DFT results

With DFT-PBEsol, we obtain for yuanjiangite (AuSn) (biaxial ε∥ = -1.6%, (11-20) plane) a DOS within ~0.2 eV of EF of 0.329 states/eV per atom, a Fermi-surface average of vF of 11.32 10⁵ m/s, an isotropically averaged Drude plasma energy of 7.398 eV, a directionally averaged resistivity–mean free path product of 10.85 10⁻¹⁶ Ω m², an E_strained − E_unstrained of 4.801 meV atom⁻¹ and an average of the two in-plane principal stresses (tension taken as positive) of -2.203 GPa.
In the lab, unstrained GaAs (F-43m) shows a volume of 22.59 Å³/atom (diffraction). With MS2, we obtain for zinc-blende gallium(III) arsenide (biaxial ε∥ = +3%, (111) plane) a cell volume per atom of 23.5 Å³ per atom.
Calculations on rock-salt hafnium monocarbide (at a pressure of 4 GPa) with PBE+SOC yield a DOS within ~0.2 eV of EF of 0.135 states/eV per atom.
With DFT-PBEsol, we obtain for hcp titanium (at a pressure of 5 GPa) (remark: without LO-TO splitting) a maximum zone-center phonon frequency (no LO-TO splitting) of 219 1/cm.